Within GLLB-SC, beta-cristobalite SiO2 in Fd-3m (+3.6% uniaxial strain along [001], other dimensions held) is found to have a conduction-band effective mass of 0.61 m0. When SiO2 (amorphous) is measured, the electron mass is 0.5 m_e (film, tunnelling effective mass, thermally grown thin oxide, Fowler-Nordheim tunnelling).

Within r²SCAN, hexagonal BN is found to have a conduction-band effective mass of 0.54 m0.

Within PW91, monoclinic MgCd3S2Se2 in Cm (-3% biaxial strain in the (001) plane, other dimensions held) is found to have a conduction-band effective mass of 0.14 m0.

Within vdW-DF-cx, trigonal HfZrSnO6 in P3m1 is found to have a conduction-band effective mass of 0.64 m0.

3R-MoSe2 in R3m (-1.5% biaxial strain in the (0001) plane) was studied in rev-vdW-DF2, where its conduction-band effective mass equals 0.56 m0. As measured, MoSe2 (1H monolayer, P63/mmc) has an electron mass of 0.8 m_e (monolayer, temperature dependence of Shubnikov-de Haas oscillation amplitude).

hexagonal ZrSiC2 in P6_3mc was studied in GGA-PBE, where its conduction-band effective mass equals 0.48 m0.

Within PBE+D3(BJ), trigonal WMoS3Se in P3m1 (+2.4% biaxial strain in the (0001) plane, other dimensions held) is found to have a conduction-band effective mass of 0.42 m0.

Within PBE+D4, hexagonal GaAl2N3 in P6_3mc (+3.6% shear strain between [1-100] and [0001]) is found to have a conduction-band effective mass of 0.25 m0.

Within r²SCAN, Hf3Zr3N4O6 in Cm (+3% uniaxial strain along [010], other dimensions held) is found to have a conduction-band effective mass of 1.01 m0.

Within DFT-LDA, monoclinic In3Se2S in Cm is found to have a conduction-band effective mass of 0.07 m0.

monoclinic LaTaO4 in P2/c (-0.5% uniaxial strain along [001]) was studied in GGA-PBEsol, where its conduction-band effective mass equals 1.58 m0.

Within GGA-PBEsol, W2MoO9 in Cmmm (-2.25% biaxial strain in the (001) plane, other dimensions held) (remark: doubtful: the gap is so narrow that the bands may be inverted) is found to have a conduction-band effective mass of 0.22 m0.

cubic AlSb in F-43m (+3% biaxial strain in the (110) plane) was studied in mBJ, where its conduction-band effective mass equals 0.19 m0. Measurements on unstrained AlSb (zincblende, F-43m) find an electron mass of 0.39 m_e (X minimum).

Within GLLB-SC, trigonal ScGaN2 in P3m1 (+3% biaxial strain in the (11-20) plane, other dimensions held) is found to have a conduction-band effective mass of 0.22 m0.

Within GGA-PBEsol, orthorhombic In2AlN3 in Cmc2_1 is found to have a conduction-band effective mass of 0.11 m0.

WTeMo2O12 in P4 (-0.75% biaxial strain in the (100) plane) was studied in GGA-PBEsol (remark: doubtful), where its conduction-band effective mass equals 0.22 m0.

Within GLLB-SC, monoclinic GeSiO4 in P2_1/c is found to have a conduction-band effective mass of 0.39 m0.

Within GGA-PBE, MgZn2O3 in Cm (-2% uniaxial strain along [010]) is found to have a conduction-band effective mass of 0.22 m0.

CuTaS3 in Pnma was studied in PW91, where its conduction-band effective mass equals 0.84 m0.

monoclinic AsB3O6 in C2 (+3% uniaxial strain along [001], other dimensions held) was studied in GLLB-SC, where its conduction-band effective mass equals 1.46 m0.

cubic perovskite BaTiO3 (+0.5% uniaxial strain along [110]) was studied in PW91+U, where its conduction-band effective mass equals 0.67 m0. Experimentally, BaTiO3 (P4mm) has an electron mass of 6.5 m_e (n-type).

monoclinic GeSi3O8 in C2 (+1% biaxial strain in the (001) plane) was studied in LAK, where its conduction-band effective mass equals 0.53 m0.

Within optB88-vdW, Cs2NaAlCl6 in Fm-3m is found to have a conduction-band effective mass of 0.42 m0.

Within DFT-LDA, rhombohedral Sn3S2Se4 in R3 is found to have a conduction-band effective mass of 0.28 m0.

rhombohedral Sn2HfSiO8 in R3m was studied in GGA-PBEsol, where its conduction-band effective mass equals 0.68 m0.

orthorhombic SnWO5 in Pmc2_1 (-2% uniaxial strain along [001]) was studied in r²SCAN, where its conduction-band effective mass equals 1.51 m0.

Within GGA-PBEsol, Mg2Cd3Te5 in R3m is found to have a conduction-band effective mass of 0.10 m0.

Within GGA-PBEsol, La4Y2O9 in C2/m (-1.5% biaxial strain in the (001) plane) is found to have a conduction-band effective mass of 1.18 m0.

Within GGA-PBE, NbVO5 in Cc (+4.5% uniaxial strain along [001]) (remark: doubtful) is found to have a conduction-band effective mass of 1.54 m0.

Within PBE+D3(BJ), RbGeBrI2 in Cm (+1.2% uniaxial strain along [001]) is found to have a conduction-band effective mass of 0.28 m0.

Within r²SCAN, monoclinic SnSi3O8 in C2/m (-1% biaxial strain in the (010) plane) is found to have a conduction-band effective mass of 0.40 m0.

Within DFT-LDA, CdTiO3 in Imma (on the lattice of ZnTiO3) is found to have a conduction-band effective mass of 0.64 m0.